First-principles data

Pr3Si2 in No. 127 by r²SCAN (remark: 4f moments left out) => maximum atomic magnetic moment μ_max 0.13 μ_B, magnetic polarization J 0.06 T, abs(P(EF)) 32 %, E(lowest non-FM order) − E(FM) 7 meV per magnetic atom
V4MoMn in No. 123 by r²SCAN => maximum atomic magnetic moment μ_max 2.11 μ_B, magnetic polarization J 0.00 T, abs(P(EF)) 0.00 %
SrGdCuSe3 in No. 62 by r2SCAN+rVV10 => maximum atomic magnetic moment μ_max 6.98 μ_B, magnetic polarization J 0.00 T, E(lowest non-FM order) − E(FM) -1 meV per magnetic atom
MnCoB3 in No. 63 by r²SCAN => maximum atomic magnetic moment μ_max 2.59 μ_B, magnetic polarization J 0.00 T, abs(P(EF)) 0.00 %, E(lowest non-FM order) − E(FM) -94 meV per magnetic atom
Ti5Fe4Cu in No. 123 by r²SCAN (remark: the magnetic order is undecided) => maximum atomic magnetic moment μ_max 1.43 μ_B, magnetic polarization J 0.03 T, abs(P(EF)) 2 %
Hg8Cd7TiTe8S8 in P1 by r2SCANh => maximum atomic magnetic moment μ_max 1.50 μ_B, magnetic polarization J 0.02 T
YTaGe in No. 129 by r²SCAN => maximum atomic magnetic moment μ_max 0.22 μ_B, magnetic polarization J 0.12 T, abs(P(EF)) 31 %, E(lowest non-FM order) − E(FM) 10 meV per magnetic atom
Ti3Al2 in R-3m by r²SCAN => maximum atomic magnetic moment μ_max 0.76 μ_B, magnetic polarization J 0.21 T, abs(P(EF)) 34 %, E(lowest non-FM order) − E(FM) 11 meV per magnetic atom
AuCu3-type UIr3 by r²SCAN (remark: the magnetic order is undecided) => maximum atomic magnetic moment μ_max 0.79 μ_B, magnetic polarization J 0.09 T, abs(P(EF)) 45 %, E(lowest non-FM order) − E(FM) 2 meV per magnetic atom
Ba-122 in No. 139 by r²SCAN => maximum atomic magnetic moment μ_max 2.91 μ_B, magnetic polarization J 0.00 T, abs(P(EF)) 0.00 %, E(lowest non-FM order) − E(FM) -279 meV per magnetic atom [expt.: ordered moment 0.87 μB (for Fe)]
Li12Fe3Ge(HPO4)4(PO4)4 in No. 2 by r2SCAN+U (remark: the magnetic order is undecided) => maximum atomic magnetic moment μ_max 3.51 μ_B, magnetic polarization J 0.08 T, E(lowest non-FM order) − E(FM) -1 meV per magnetic atom
full-Heusler Mn2VAl by GGA-PBEsol => maximum atomic magnetic moment μ_max 1.29 μ_B, magnetic polarization J 0.49 T, abs(P(EF)) 92 % [expt.: ordered moment 1.5 μB (for Mn, give or take 0.3, by neutron diffraction), saturation moment per atom 0.485 μB (L21, 5 K)]